Computed values

r²SCAN run on TiOCl in Pmmn (remark: in its own antiferromagnetic order) finished: net magnetic moment = 0.00 μB per atom
rev-vdW-DF2 run on CoPt3 in Pm-3m finished: net magnetic moment = 0.72 μB per atom [measured: saturation moment per atom = 0.61 μB]
AM05 run on pyrite FeS2 finished: net magnetic moment = 0.00 μB per atom
HSEsol run on PbFeO(BO3) in Pnma (remark: in its own antiferromagnetic order) finished: net magnetic moment = 0.00 μB per atom
revPBE+D3 run on CuFeS2 in I-42d (remark: D3 may have made this false; in its own antiferromagnetic order) finished: net magnetic moment = 0.00 μB per atom
r2SCANh run on TiRh in P4/mmm finished: net magnetic moment = 0.29 μB per atom
vdW-DF-cx run on monoclinic perovskite BiMnO3 in C2/c finished: net magnetic moment = 0.80 μB per atom [measured: saturation moment per atom = 0.72 μB (monoclinic perovskite)]
RPBE run on La4FeSb2S10 in Pbcm finished: net magnetic moment = 0.24 μB per atom
PBE0 run on pyrite-type MnS2 (remark: in its own antiferromagnetic order) finished: net magnetic moment = 0.00 μB per atom
B3LYP run on Heusler Pd2HfGa finished: net magnetic moment = 0.00 μB per atom
BLYP run on Heusler Co2FeSi finished: net magnetic moment = 1.37 μB per atom [measured: saturation moment per atom = 1.49 μB (at 4.2 or 5 K)]
HSE06+D3 run on ZnCr2O4 in Fd-3m (remark: in its own antiferromagnetic order) finished: net magnetic moment = 0.00 μB per atom
optB86b-vdW run on magnetite (Fe3O4) finished: net magnetic moment = 0.57 μB per atom [measured: saturation moment per atom = 0.586 μB (approximate)]
r2SCAN+rVV10 run on tolbachite (CuCl2) (remark: in its own antiferromagnetic order) finished: net magnetic moment = 0.00 μB per atom
vdW-DF3-opt2 run on transjordanite (Ni2P) finished: net magnetic moment = 0.00 μB per atom
optB88-vdW run on YbVO4 in I41/amd finished: net magnetic moment = 0.17 μB per atom
revPBE run on LaOs4Sb12 in Im-3 finished: net magnetic moment = 0.00 μB per atom
LAK run on fcc Sr finished: net magnetic moment = 0.00 μB per atom
HSE06+D3 run on GdIn3 in Pm-3m (remark: in its own antiferromagnetic order) finished: net magnetic moment = 0.00 μB per atom
SCAN run on LaRu4P12 in Im-3 finished: net magnetic moment = 0.00 μB per atom
RPBE run on Ni2TiIn in Fm-3m finished: net magnetic moment = 0.00 μB per atom
LDA run on Ca2Fe2O5 in Pnma (remark: in its own antiferromagnetic order) finished: net magnetic moment = 0.00 μB per atom
MS2 run on berthierite (FeSb2S4) in Pnma finished: net magnetic moment = 0.00 μB per atom
PBE+U run on PbO-type FeSe (remark: in its own antiferromagnetic order) finished: net magnetic moment = 0.00 μB per atom